H-phase Ti2AlC by vdW-DF-cx (remark: without LO-TO splitting) → highest zone-center phonon frequency 659 cm⁻¹
Ru (ruthenium metal) by optB86b-vdW → bulk modulus 331 GPa [experiment: bulk modulus = 327 GPa (hcp)]
trigonal tellurium, structure from r2SCAN with the rVV10 vdW correction by G₀W₀@r2SCAN → calculated band gap 0.56 eV [experiment: band gap = 0.32 eV (trigonal, quoted from earlier literature)]
Pt2Al3 (P-3m1) by B3LYP → volume 16.4 Å³ per atom